Calculated properties

* C15 V$_{2}$Ta in Fd$\bar{3}$m, cubic: DFT (PBE) formation energy -0.11 eV atom⁻¹
* filled skutterudite Fe$_{4}$PrP$_{12}$: AM05 cell length a 7.714 Å; vs experiment: a = 7.812 Å (single crystal, 300 K, synchrotron X-ray azimuthal scan)
* AlCr$_{2}$C MAX phase in P6$_{3}$/mmc, hexagonal: r2SCAN+D4 incompressibility 171 GPa; vs experiment: bulk modulus = 166 GPa (anvil cell compression)
* rhodochrosite (MnCO3) in R-3c: r2SCANh elastic tensor component C$_{33}$ 130 GPa, elastic tensor component C$_{44}$ 44.2 GPa, elastic tensor component C$_{66}$ 64.1 GPa; vs experiment: C33 = 133 GPa (Brillouin scattering), C44 = 44.5 GPa (Brillouin scattering), C66 = 66 GPa (Brillouin scattering)
* cubic perovskite CoRbF$_{3}$: r2SCAN+U (remark: in its own antiferromagnetic order) net magnetization 0.00 μ_B/atom
* bytízite (Cu$_{3}$SbSe$_{3}$): r2SCAN meta-GGA mean atomic volume 20.7 Å3/atom; vs experiment: volume = 20.70 Å³/atom (diffraction)
* SnVRh$_{2}$ in I4/mmm, tetragonal: r2SCAN meta-GGA cell length a 4.121 Å, unit-cell edge length c 7.176 Å; vs experiment: a = 4.062, c = 7.291 Å (tetragonally distorted Heusler)
* stibnite Sb2S3 in Pnma: optB88-vdW computed smallest direct band-gap energy E$_{g}$,dir 1.32 eV; vs experiment: smallest direct gap = 1.72 eV (single crystal, direct, optical absorption)
* Sn$_{4}$Ni$_{3}$ in C2/m, monoclinic: OFR2 cell length a 12.094 Å, lattice constant b 4.040 Å, unit-cell edge length c 5.191 Å, angle β between lattice vectors a and c 105.15 deg; vs experiment: a = 12.214, b = 4.06, c = 5.219 Å (diffraction, on the paper's own axes)
* antifluorite Mg$_{2}$Ge: SCAN incompressibility 57 GPa; vs experiment: bulk modulus = 54.6 GPa (single crystal, from measured single-crystal elastic constants)
* EuPO$_{4}$ in P2$_{1}$/c, monoclinic: r2SCAN0 computed VBM–CBM gap 4.46 eV
* tetragonal Mn$_{2}$Sb in P4/nmm, tetragonal: r2SCAN+D4 spin magnetic moment μ$_{S}$ on the manganese atom 4.20 μ_B; vs experiment: ordered moment = 2.13 μB (Cu2Sb type, for Mn, Mn I site)